Calculations on W_Zn in wurtzite-stannite copper zinc germanium sulfide (Pmn2₁, No. 31) (on 1 of 4 sublattice sites) with DSH yield a calculated largest spacing between adjacent energy levels near the Fermi level of 1.137 eV and a calculated HOMO-LUMO energy gap ΔEHL of 1.137 eV. When undoped Cu2ZnGeS4 (orthorhombic, Pmn21) is measured, the band gap is 2.04 eV. With HSE06, we obtain for In₂Al₃P₃As₂ (Cm, No. 8) a calculated largest spacing between adjacent energy levels near the Fermi level of 2.035 eV and a calculated HOMO-LUMO energy gap ΔEHL of 2.035 eV. Calculations on Tl_In (site 1 of 4) in ordered In₀.₅Ga₀.₅Te (P3m1, No. 156) (25% Tl substitution) with HSE06+D3 yield a calculated largest spacing between adjacent energy levels near the Fermi level of 0.717 eV and a calculated HOMO-LUMO energy gap ΔEHL of 0.717 eV. With HSE06, we obtain for Se_O (site 3 of 3) in Ba₅Nb₄O₁₅ (P3̄m1, No. 164) (on 1 of 15 sublattice sites) a calculated largest spacing between adjacent energy levels near the Fermi level of 2.416 eV and a calculated HOMO-LUMO energy gap ΔEHL of 2.416 eV. Experimentally, undoped Ba5Nb4O15 (layered perovskite, P-3m1) has a band gap of 3.85 eV. With DD-RSH-CAM, we obtain for FrAsSe3 (P21) a calculated largest spacing between adjacent energy levels near the Fermi level of 2.674 eV and a calculated HOMO-LUMO energy gap ΔEHL of 2.674 eV. Calculations on Se_S in AgCNS (Pnnm, No. 58) (6.25% Se substitution) with r²SCAN+D4 yield a calculated largest spacing between adjacent energy levels near the Fermi level of 2.755 eV and a calculated HOMO-LUMO energy gap ΔEHL of 2.755 eV. In the lab, AgCNS (C2/c) shows a band gap of 3.4 eV (powder, nanostructure, diffuse reflectance). Calculations on rhombohedral barium titanate with HSE06 yield a calculated largest spacing between adjacent energy levels near the Fermi level of 3.744 eV and a calculated HOMO-LUMO energy gap ΔEHL of 3.744 eV. Experiment gives BaTiO3 (P4mm) a band gap of 3.3 eV (n-type). With GW (G₀W₀@HSE06), we obtain for defect pyrochlore potassium niobate a calculated largest spacing between adjacent energy levels near the Fermi level of 4.515 eV and a calculated HOMO-LUMO energy gap ΔEHL of 4.515 eV. With r2SCAN, we obtain for Pb substituting for In (site 1 of 3) in Cu4In3AlSe8 (P1) (1 in 6) a calculated largest spacing between adjacent energy levels near the Fermi level of 0.559 eV and a calculated HOMO-LUMO energy gap ΔEHL of 0.000 eV. Measurements on CuIn0.75Al0.25Se2 (alloy, I-42d) find a band gap of 1.25 eV (film, long-wavelength edge of solar-cell quantum efficiency). Calculations on Ge_Ga (site 6 of 7) in InGa₇P₅As₃ (Cm, No. 8) (7.14% Ge substitution) with r2SCAN (remark: doubtful) yield a calculated largest spacing between adjacent energy levels near the Fermi level of 0.702 eV. Calculations on neutral V_Ag in Ag₂ZnSiTe₄ (I4̄2m, No. 121) (32-atom host supercell) with HSE06 yield a calculated largest spacing between adjacent energy levels near the Fermi level of 1.046 eV and a calculated HOMO-LUMO energy gap ΔEHL of 0.000 eV. With r²SCAN0, we obtain for NaLaOsH₆ (F4̄3m, No. 216) a calculated largest spacing between adjacent energy levels near the Fermi level of 4.748 eV and a calculated HOMO-LUMO energy gap ΔEHL of 4.748 eV. With r2SCAN, we obtain for HgGaAlS₃Se (P1, No. 1) a calculated largest spacing between adjacent energy levels near the Fermi level of 2.009 eV and a calculated HOMO-LUMO energy gap ΔEHL of 2.009 eV. With HSE06, we obtain for Ga6PAs5 (R3) a calculated largest spacing between adjacent energy levels near the Fermi level of 1.571 eV and a calculated HOMO-LUMO energy gap ΔEHL of 1.571 eV. With PBEsol, we obtain for neutral V_Sr (next to 3 Se and 3 Te) in Sr₃SeTe₂ (P3̄m1, No. 164) (24-atom host supercell) a calculated largest spacing between adjacent energy levels near the Fermi level of 1.807 eV and a calculated HOMO-LUMO energy gap ΔEHL of 0.000 eV. Calculations on Sn_Ge in BaAu₂GeTe₄ (I222, No. 23) (on 1 of 4 sublattice sites) with PBE0 (remark: doubtful) yield a calculated largest spacing between adjacent energy levels near the Fermi level of 1.104 eV. With evGW@r²SCAN, we obtain for ZnIn2S2Se2 (P1) a calculated largest spacing between adjacent energy levels near the Fermi level of 2.507 eV and a calculated HOMO-LUMO energy gap ΔEHL of 2.507 eV. With HSE06, we obtain for TiSn₃S₇Se (R3m, No. 160) a calculated largest spacing between adjacent energy levels near the Fermi level of 1.216 eV and a calculated HOMO-LUMO energy gap ΔEHL of 1.216 eV. Calculations on I_Se (next to 1 Pt and 2 Ti) in TiPtS₂Se₂ (Pm, No. 6) (on 1 of 8 sublattice sites) with MGGAC yield a calculated largest spacing between adjacent energy levels near the Fermi level of 0.542 eV and a calculated HOMO-LUMO energy gap ΔEHL of 0.000 eV. Calculations on Mo substituting for Ge (site 2 of 2) in 4H-Ge (P63/mmc) (1 in 32) with CAM-B3LYP yield a calculated largest spacing between adjacent energy levels near the Fermi level of 2.832 eV, a calculated HOMO-LUMO energy gap ΔEHL of 2.832 eV, a total magnetic moment per cell of 2 Bohr magnetons and a largest single-site spin moment (m_max) of 1.659 Bohr magnetons. Calculations on Sc₂BiSbTe₆ (P1, No. 1) with vdW-DF-cx yield a calculated largest spacing between adjacent energy levels near the Fermi level of 0.650 eV and a calculated HOMO-LUMO energy gap ΔEHL of 0.650 eV. Calculations on B20 RuGe (P213) with HSE06 yield a calculated largest spacing between adjacent energy levels near the Fermi level of 0.631 eV and a calculated HOMO-LUMO energy gap ΔEHL of 0.631 eV. Experimentally, it has a band gap of 0.15 eV (B20 cubic, ceramic, electrical resistivity). Calculations on Cr_Ge (6-fold site) in titanite-type CaGe₂O₅ (C2/c, No. 15) (on 1 of 8 sublattice sites) with DD-r²SCANH yield a calculated largest spacing between adjacent energy levels near the Fermi level of 4.123 eV, a calculated HOMO-LUMO energy gap ΔEHL of 4.123 eV, a total magnetic moment per cell of 2 Bohr magnetons and a largest single-site spin moment (m_max) of 1.861 Bohr magnetons. Calculations on Fe_Mo in wolframite-type magnesium molybdate (on 1 of 4 sublattice sites) with HSE06 yield a calculated largest spacing between adjacent energy levels near the Fermi level of 1.785 eV, a calculated HOMO-LUMO energy gap ΔEHL of 0.639 eV, a total magnetic moment per cell of 2 Bohr magnetons and a largest single-site spin moment (m_max) of 2.501 Bohr magnetons. Experimentally, undoped MgMoO4 (C2/m) has a band gap of 4.97 eV (single crystal, optical absorption edge).